First-principles data

formula; space group; case; functional; atomic volume [Å³ per atom]; experiment
LiTi3N4; I4/mmm; -; r2SCAN; 9.2; -
NaNiSe; P4/nmm; no spin; r2SCAN; 17.6; -
MgBeCl4; Cmcm; -; r²SCAN+rVV10; 20.4; -
Tb2(AsO4)(PO4); Pc; -; r2SCAN; 11.9; -
Ac2MgZrO6; P21/c; -; r2SCAN; 13.8; -
BiAl2Se4; P4/nnc; -; r²SCAN+rVV10; 27.0; -
Sc8O11; P-1; -; r2SCAN; 12.5; -
mercuric fluoride (HgF2); P4/nmm; -; r²SCAN+D4; 13.3; HgF2 (Fm-3m): volume 14.17 Å³/atom (diffraction)
HgCdSiTe4; P-421m; -; r²SCAN+rVV10; 33.7; -
NaMg(CO3)F; P-6; -; r2SCAN; 11.3; -
NiSeI; Pmmn; -; r²SCAN+rVV10; 24.6; -
BaSrCu4O4; I-4m2; -; r2SCAN; 15.6; -
Cu2BeF6; P21/c; -; r²SCAN+rVV10; 10.8; -
Sc3CoAl3Ge2; P-62m; -; r2SCAN; 16.8; -
ZrNiSi; Pnma; -; r2SCAN; 14.8; -
Sr4Cu3Zn; P-6m2; -; r2SCAN; 32.0; -
Y2Se2S; Immm; -; r²SCAN+rVV10; 27.4; -
CuGe2P3; Imm2; -; HSE06; 19.2; -
Y2TeO6; P321; -; HSE06; 13.6; Y2TeO6 (P212121): volume 13.08 Å³/atom (293 K, diffraction)
CsAgH2; I4/mcm; -; r²SCAN+rVV10; 22.0; -
RbLiTiO3; Cmcm; -; r2SCAN; 13.2; -
Pd2Ga; Pnma; -; r²SCAN+rVV10; 14.4; volume 14.43 Å³/atom (295 K, diffraction)
RbK2Hg3; Cmcm; -; r²SCAN+rVV10; 38.7; -
Ta3Au7Cd6; P4/mmm; -; LDA; 17.5; -